Calculated properties

| crystal | symmetry | case | theory | mean atomic volume [Å³/atom] | expt. |
|---|---|---|---|---|---|
| Co2GeLaSi | I4mm | - | PBEsol | 16.3 | - |
| Cd2GaIn3O8 | R-3m | -0.8% biaxial strain in the (0001) plane | MACE-MPA-0 (machine-learned potential) | 13.7 | - |
| BaMgTe2O7 | Ama2 | -1.5% uniaxial strain along [100] | PBE | 14.6 | unstrained BaMgTe2O7 (Ama2): volume = 14.04 Å³/atom (296 K, diffraction) |
| RuW | R-3m | - | PET-MAD-S 1.6 (machine-learned potential) | 14.9 | - |
| wurtzite AlN | P63mc | - | r2SCAN | 10.4 | volume = 10.43 Å³/atom (diffraction) |
| PdSi3Ti2V2 | Pm | - | r2SCAN | 14.6 | - |
| Mg2ZnCl6 | C2/m | - | PET-OMAD-S+D3(BJ) (machine-learned potential) | 20.6 | - |
| Cd4HgS6Zn | Cm | at 1 GPa | Stillinger-Weber (force field) | 23.6 | - |
| CoNiRuSi6 | I4mm | - | PBE | 13.7 | - |
| Fe3RuSi4 | R3 | - | PBE | 11.6 | - |
| Ge5Si | Imm2 | - | GFN1-xTB (tight binding) | 23.9 | - |
| Si4W3Zr | Pmm2 | -0.5% uniaxial strain along [010] | PBEsol | 15.3 | - |
| Au4In2Rb | I4/mcm | +0.8% uniaxial strain along [001] | PBEsol | 23.0 | unstrained Au4In2Rb (I4/mcm): volume = 23.06 Å³/atom (293 K, diffraction) |
| NiCu2Zn | P4/mmm | - | MS2 | 11.4 | volume = 12.01 Å³/atom (diffraction) |
| Ge7Si | P-43m | +2% biaxial strain in the (110) plane | MACE-MPA-0 (machine-learned potential) | 23.5 | - |
| AgW3 | Cmmm | at 4.5 GPa | PBEsol | 15.6 | - |